{"compound": "wurtzite ZnTe", "space_group": "P63mc", "system": "-1.2% biaxial strain in the (0001) plane", "observed": "unstrained ZnTe (P63mc): volume 27.59 Å³/atom (diffraction)", "method": "r²SCAN", "mean atomic volume [Å³ per atom]": 28.1}
{"compound": "HfS2", "space_group": "Fd-3m", "method": "LDA", "mean atomic volume [Å³ per atom]": 21.2}
{"compound": "Cd3Hg2SeTe4", "space_group": "I-4m2, no. 119", "method": "LDA", "mean atomic volume [Å³ per atom]": 31.5}
{"compound": "MgCd2Hg2Se5 (magnesium cadmium mercury selenide)", "space_group": "I-4m2, no. 119", "method": "vdW-DF", "mean atomic volume [Å³ per atom]": 31.7}
{"compound": "SO2", "space_group": "Fdd2, no. 43", "observed": "SO2 (Aea2): volume 18.45 Å³/atom (143 K, diffraction)", "method": "PET-OMAD-S (machine-learned potential)", "mean atomic volume [Å³ per atom]": 22.3}
{"compound": "InAl3N4 (indium aluminum nitride)", "space_group": "P3m1, no. 156", "system": "+2% uniaxial strain parallel to [0001]", "method": "PBEsol", "mean atomic volume [Å³ per atom]": 11.8}
{"compound": "In3GaAs4 (indium gallium arsenide)", "space_group": "R3m, no. 160", "method": "PET-OMat-S (machine-learned potential)", "mean atomic volume [Å³ per atom]": 28.2}
{"compound": "Ba4Pt intermetallic", "space_group": "Pm-3m, no. 221", "method": "r²SCAN", "mean atomic volume [Å³ per atom]": 51.8}
{"compound": "NiGe2", "space_group": "Fm-3m", "method": "PBEsol", "mean atomic volume [Å³ per atom]": 15.2}
{"compound": "InAl3TeSe3", "space_group": "Cm, no. 8", "method": "r2SCAN+D3(BJ)", "mean atomic volume [Å³ per atom]": 27.7}
{"compound": "VIrGa intermetallic", "space_group": "I4mm, no. 107", "method": "r2SCAN+rVV10", "mean atomic volume [Å³ per atom]": 13.6}
{"compound": "Pb6SnSe7 (lead tin selenide)", "space_group": "I4/mmm, no. 139", "method": "r²SCAN", "mean atomic volume [Å³ per atom]": 29.2}